Computed values

crystal & space group & system & functional & remark & formation energy [eV per atom] & observed \\
\hline
GeV2Te4 & I-4m2 & - & PET-OMat-S (machine-learned potential) & - & -0.08 & - \\
LiScTaS4 & P2/m & - & SevenNet-l3i5 (machine-learned potential) & - & -1.39 & - \\
orthorhombic V2O5 & Cmmm, No. 65 & - & GGA-PBE & - & -2.14 & V2O5 (Pmmn): formation enthalpy -1550 kJ/mol, or -2.295 eV/atom (298 K, Kubaschewski thermochemical tables) \\
rhombohedral NaCrO2 & R-3m, No. 166 & - & GGA-PBE & - & -1.60 & NaCrO2 (hexagonal, R-3m): formation enthalpy -876.5 kJ/mol (298 K) \\
rhombohedral AsBiSe2Te & R3m, No. 160 & - & MACE-MPA-0 (machine-learned potential) & doubtful: it includes the strain energy of another functional's geometry & -0.16 & - \\
Hf2ZrSnO8 & Pmm2 & - & r²SCAN & - & -3.23 & - \\
TiIn & P-6m2 & - & LDA & doubtful: it includes the strain energy of another functional's geometry & -0.04 & - \\
Cr5P4I4 & P3m1 & - & GGA-PBEsol & - & -0.14 & - \\
hexagonal LaSb2As3 & P-6m2, No. 187 & - & GGA-PBE & - & -0.33 & - \\
hexagonal NiSe & P63/mmc & - & GGA-PBEsol & - & -0.29 & NiSe (phase not stated): formation enthalpy -14.1 kcal/mol (298 K) \\
anti-Ruddlesden-Popper Ca4Sb2O & I4/mmm & - & SevenNet-l3i5 (machine-learned potential) & - & -1.63 & - \\
rhombohedral Ga5Sb4Bi & R3m, No. 160 & - & GGA-PBE & - & -0.12 & - \\
trigonal SnVS4 & P-3m1, No. 164 & - & PBE+D3(BJ) & - & -0.54 & - \\
orthorhombic In5Al2PAs6 & Imm2, No. 44 & - & GGA-PBE & doubtful: it includes the strain energy of another functional's geometry & -0.29 & - \\
orthorhombic SnCdSeTe & Pmm2, No. 25 & - & PET-OMat-S (machine-learned potential) & - & -0.31 & - \\
ordered Hf0.5Zr0.5Se2 & - & nanosheet & r²SCAN & doubtful: it includes the strain energy of another functional's geometry & -1.55 & - \\